Calculated properties

Formula; Space group; System; experimental value; Method; Remark; Result
RhHf; No. 221; -; -; AM05; without LO-TO splitting; highest zone-center phonon 151 cm⁻¹
ordered In0.6Al0.4P; No. 119; -; -; DFT (r2SCAN); -; "lowest optical phonon at the zone centre (negative if imaginary) 58.90 cm⁻¹; mean lattice thermal conductivity at 300 K 27.40 W/(m K); lattice thermal conductivity across the c axis at 300 K 32.91 W/(m K); mean lattice thermal conductivity at 300 K with a single isotope of each element 27.48 W/(m K)"
Ge3BiGaTe6; No. 160; -; -; r²SCAN+rVV10; -; "lattice constant a 4.150 Å; lattice constant c 63.30 Å; density 6.659 g/cm³; mean distance to the nearest neighbour 2.862 Å"
K3BAsP; Cc; -; -; DFT-PBEsol; -; static dielectric constant 9.6
ordered AlSb0.5As0.5; No. 115; 4 + 4 superlattice; -; DFT-PBEsol; -; "mean lattice thermal conductivity at 300 K 22.87 W/(m K); lattice thermal conductivity across the c axis at 300 K 26.80 W/(m K); lattice thermal conductivity along the c axis at 300 K 15.01 W/(m K); mean lattice thermal conductivity at 300 K with a single isotope of each element 23.10 W/(m K)"
BaSrPdAg; No. 38; -; -; DFT-PBEsol; -; phonon-limited resistivity at 300 K 18.5 μΩ cm
Lu2NiZnSi2; No. 25; -; -; DFT (r2SCAN); -; "density 8.393 g/cm³; mean distance to the nearest neighbour 2.497 Å; lattice constant a 3.715 Å; lattice constant b 4.033 Å; lattice constant c 7.000 Å; mean distance from the Lu site to its 12 nearest neighbours 2.981 Å"
SrSnSe2; P4/mmm; -; -; hybrid DFT (HSE06); -; calculated band gap 0.39 eV
YIrGa5; No. 123; -; -; DFT-PBEsol; -; "density of states within about 0.2 eV of the Fermi level 0.278 states/eV per atom; shear modulus (Hill average) 50.41 GPa; Young's modulus (Hill average) 129.8 GPa; elastic constant C11 184.1 GPa; elastic constant C12 43.88 GPa; elastic constant C13 71.93 GPa"
LaIrSiN; No. 129; -; -; DFT-PBEsol; -; formation energy -1.31 eV per atom
Mo2NbSb; P42/mmc; -; -; DFT-PBEsol; -; volume 16.7 Å³ per atom
Nb3Mo3SnGe; No. 146; -; -; PET-MAD-S 1.6 (machine-learned potential); -; volume 16.7 Å³ per atom
Cu3PdNi4; No. 166; -; -; DFT-PBEsol; -; bulk modulus 201 GPa
MoPt2-type VPt2; No. 71; +1% biaxial strain in the (001) plane; unstrained VPt2 (Immm): volume 14.39 Å³/atom (diffraction); mBEEF; -; volume 14.1 Å³ per atom
GeSi2; No. 156; -; -; DFT-PBEsol; -; volume 20.8 Å³ per atom
ordered Hf0.25Zr0.25Ti0.5N; No. 47; -; -; DFT (r2SCAN); -; density of states within about 0.2 eV of the Fermi level 0.404 states/eV per atom